tetragonal Zn$_{4}$AgInLa$_{6}$ [No. 139] (+1.2% uniaxial strain along [001]) was studied in r2SCAN (remark: without LO-TO splitting), where its highest optical phonon frequency at Γ equals 130 cm-1.

cubic perovskite CsYbCl3 [Pm-3m] was studied in PBEsol+SOC (remark: without LO-TO splitting), where its highest optical phonon frequency at Γ equals 238 cm-1.

Within PET-OMat-S (machine-learned potential), rhombohedral RhNiF$_{6}$ [No. 148] (remark: without LO-TO splitting) is found to have a highest optical phonon frequency at Γ of 590 cm-1.

tetragonal NiSc$_{2}$Mg$_{2}$ [No. 139] (-2% biaxial strain in the (001) plane) was studied in r2SCAN (remark: without LO-TO splitting), where its highest optical phonon frequency at Γ equals 273 cm-1.

Within PET-OMat-S (machine-learned potential), tetragonal SnTaTi$_{2}$ [No. 123] (remark: without LO-TO splitting) is found to have a highest optical phonon frequency at Γ of 242 cm-1.

Within rVV10, TiSn2Se6 [C2/m] (remark: without LO-TO splitting) is found to have a highest optical phonon frequency at Γ of 243 cm-1.

Within MACE-MPA-0 (machine-learned potential), orthorhombic BeMg$_{4}$Se$_{2}$Te$_{3}$ [No. 44] (remark: without LO-TO splitting) is found to have a highest optical phonon frequency at Γ of 468 cm-1.

Within r2SCAN+D3(BJ)-ATM, orthorhombic CaS$_{3}$ [No. 41] (-1.5% biaxial strain in the (001) plane) (remark: without LO-TO splitting) is found to have a highest optical phonon frequency at Γ of 497 cm-1.

Sc4La3GaO12 [P-1] was studied in MACE-MPA-0 (machine-learned potential) (remark: without LO-TO splitting), where its highest optical phonon frequency at Γ equals 666 cm-1.

rhombohedral MgSrC$_{2}$O$_{6}$ [No. 148] was studied in r2SCAN+D3(BJ) (remark: without LO-TO splitting), where its highest optical phonon frequency at Γ equals 1459 cm-1.

rhombohedral NiLa$_{2}$Te [No. 166] was studied in PET-OMat-S (machine-learned potential) (remark: without LO-TO splitting), where its highest optical phonon frequency at Γ equals 143 cm-1.

Within r2SCAN, Ga3AlPAs3 [Pmm2] (+3% biaxial strain in the (001) plane) (remark: without LO-TO splitting) is found to have a highest optical phonon frequency at Γ of 398 cm-1.

Sc4Zn3AgSn4 [Imm2] was studied in PET-OMAD-S (machine-learned potential) (remark: without LO-TO splitting), where its highest optical phonon frequency at Γ equals 240 cm-1.

Within r2SCAN, monoclinic ZnHg$_{3}$Te$_{4}$ [No. 6] (remark: without LO-TO splitting) is found to have a highest optical phonon frequency at Γ of 167 cm-1.

Within r2SCAN, tetragonal MgCa$_{2}$NSb [No. 123] (remark: without LO-TO splitting) is found to have a highest optical phonon frequency at Γ of 443 cm-1.

Within PET-MAD-S 1.6 (machine-learned potential), CuAgZnSnS4 [I-4] (remark: without LO-TO splitting) is found to have a highest optical phonon frequency at Γ of 314 cm-1.

hcp Al [P63/mmc] (-0.8% uniaxial strain along [0001]) was studied in r2SCAN (remark: without LO-TO splitting), where its highest optical phonon frequency at Γ equals 348 cm-1.

Within PET-MAD-S 1.6 (machine-learned potential), rhombohedral Cu$_{3}$PtTa$_{2}$ [No. 166] (on the lattice of Ta2PtAl3) (remark: without LO-TO splitting) is found to have a highest optical phonon frequency at Γ of 294 cm-1.

rhombohedral VSrF$_{6}$ [No. 166] (on the lattice of BaVF6) was studied in HSE06 (remark: without LO-TO splitting), where its highest optical phonon frequency at Γ equals 613 cm-1.

ZnAlAsS [R3m] was studied in PBEsol (remark: without LO-TO splitting), where its highest optical phonon frequency at Γ equals 406 cm-1.

trigonal SnAlCaH [No. 156] was studied in LDA (remark: without LO-TO splitting), where its highest optical phonon frequency at Γ equals 1319 cm-1.

Within PBEsol, monoclinic MoNa$_{2}$O$_{2}$S$_{2}$ [No. 15] (remark: without LO-TO splitting) is found to have a highest optical phonon frequency at Γ of 880 cm-1.

Within r2SCAN, Mg6SSe2Te3 [Pm] (remark: without LO-TO splitting) is found to have a highest optical phonon frequency at Γ of 330 cm-1.

Mg2SiO4 [I-42d] was studied in PBEsol (remark: without LO-TO splitting), where its highest optical phonon frequency at Γ equals 935 cm-1. In the lab, Mg2SiO4 (spinel, Fd-3m) shows a highest zone-centre phonon of 837 cm⁻¹ (powder, micro-Raman).

hexagonal Ga$_{2}$CuAuO$_{4}$ [No. 187] (at 16 GPa) was studied in r2SCAN (remark: without LO-TO splitting), where its highest optical phonon frequency at Γ equals 819 cm-1.

tetragonal KHI$_{2}$ [No. 140] (-1.5% biaxial strain in the (001) plane) was studied in r2SCAN (remark: without LO-TO splitting), where its highest optical phonon frequency at Γ equals 777 cm-1.

Within PBEsol, Mg3ZnS3Te [Pm] (remark: without LO-TO splitting) is found to have a highest optical phonon frequency at Γ of 342 cm-1.

SrHfNiAs2 [I-4m2] was studied in PBEsol (remark: without LO-TO splitting), where its highest optical phonon frequency at Γ equals 247 cm-1.

NiAuSn2 [P-3m1] was studied in PET-OMat-S (machine-learned potential) (remark: without LO-TO splitting), where its highest optical phonon frequency at Γ equals 223 cm-1.

Within optB88-vdW, K2LiSb [R3m] (remark: without LO-TO splitting) is found to have a highest optical phonon frequency at Γ of 264 cm-1.

TiAuZnSn [Pmmm] was studied in HSE06 (remark: without LO-TO splitting), where its highest optical phonon frequency at Γ equals 256 cm-1.

tetragonal RhCuHf$_{2}$ [No. 123] was studied in PET-OMat-S (machine-learned potential) (remark: without LO-TO splitting), where its highest optical phonon frequency at Γ equals 149 cm-1.